{"formula": "trigonal Pt3ZrS5Te3", "sg": "No. 156", "xc": "BEEF-vdW", "cell volume per atom [Å³/atom]": 24.1}
{"formula": "orthorhombic TaNb5As2P4", "sg": "No. 44", "case": "-1% (001) biaxial strain", "xc": "DFT-r2SCAN", "cell volume per atom [Å³/atom]": 16.3}
{"formula": "hexagonal TaCuSe2 (tantalum copper selenide)", "sg": "No. 186", "xc": "DFT-r2SCAN", "density of states within about 0.2 eV of the Fermi energy [states/eV per atom]": 0.039}
{"formula": "monoclinic RbNa2SbSeS3", "sg": "No. 8", "xc": "PET-OMAD-S+D3(BJ) (machine-learned potential)", "Hill shear modulus [GPa]": 12.93, "Young's modulus (Voigt–Reuss–Hill average) [GPa]": 32.33, "ν_H": 0.250, "longitudinal sound speed in the polycrystalline material [km s⁻¹]": 3.293, "v_t (polycrystal) [km s⁻¹]": 1.900, "Debye temperature (elastic) [K]": 215.3}
{"formula": "cubic intermetallic HfFe4Pd", "sg": "No. 216", "xc": "MACE-MPA-0 (machine-learned potential)", "cell volume per atom [Å³/atom]": 13.7}
{"formula": "orthorhombic Zn2GeO4", "sg": "No. 65", "xc": "r²SCAN-L", "cell volume per atom [Å³/atom]": 10.6, "experiment": "Zn2GeO4 (R-3): volume 13.41 Å³/atom (diffraction)"}
{"formula": "Co2AlSi2", "sg": "P-3m1", "case": "+1.5% biaxial strain in the (10-10) plane", "xc": "DFT-HSE06", "remark": "without LO-TO splitting", "ω_max(Γ) [cm^-1]": 418}
{"formula": "orthorhombic Sc2Ni3Rh3B4 (scandium nickel rhodium boride)", "sg": "No. 65", "xc": "PET-OMat-S (machine-learned potential)", "Debye temperature (elastic) [K]": 565.1}
{"formula": "cubic MgInGa4O8 (magnesium indium gallium oxide)", "sg": "No. 216", "xc": "DFT-HSE06", "calculated bandgap energy [eV]": 0.00}
{"formula": "Sc2ZrAuCu2Al3", "sg": "Amm2", "xc": "DFT-r2SCAN", "electron-phonon coupling strength λ": 0.414, "electronic MFP λ_e (T = 300 K) [nm]": 4.291}
{"formula": "triclinic BeCdGeS3O", "sg": "No. 1", "case": "(010) biaxial strain, ε_∥ = +2%, ε_⊥ = 0", "xc": "DFT-r2SCAN", "remark": "without LO-TO splitting", "ω_max(Γ) [cm^-1]": 779}
{"formula": "monoclinic Na4AgF4Br", "sg": "No. 8", "xc": "DFT-r2SCAN", "mass per unit volume [g/cm^3]": 3.724, "average nearest-neighbor distance [Å]": 2.256, "a-axis lattice constant [Å]": 10.91, "b lattice parameter [Å]": 5.229, "c lattice constant [Å]": 7.552, "angle β between the conventional lattice vectors a and c [degrees]": 132.6}
{"formula": "rock-salt InN", "sg": "Fm-3m", "case": "-1.5% uniaxial strain along [110]", "xc": "GFN1-xTB (tight binding)", "cell volume per atom [Å³/atom]": 14.2, "experiment": "unstrained InN (P63mc): volume 15.39 Å³/atom (diffraction)"}
{"formula": "trigonal Cd2HgZn3S6 (cadmium mercury zinc sulfide)", "sg": "No. 156", "xc": "PET-OMat-S (machine-learned potential)", "remark": "without LO-TO splitting", "ω_max(Γ) [cm^-1]": 319}
{"formula": "GeH3Cl", "sg": "Cmc21", "xc": "HSE06+D3", "a-axis lattice constant [Å]": 7.231, "b lattice parameter [Å]": 5.605, "c lattice constant [Å]": 8.401, "mass per unit volume [g/cm^3]": 2.167, "average nearest-neighbor distance [Å]": 1.651, "shortest H–X distance (X in the first shell) [Å]": 1.515}
{"formula": "θ-Al2O3", "sg": "No. 12", "case": "(001) biaxial strain, ε_∥ = +2%, ε_⊥ = 0", "xc": "r²SCAN+D4", "calculated bandgap energy [eV]": 5.20, "experiment": "unstrained Al2O3 (θ, C2/m): band gap 7.4 eV"}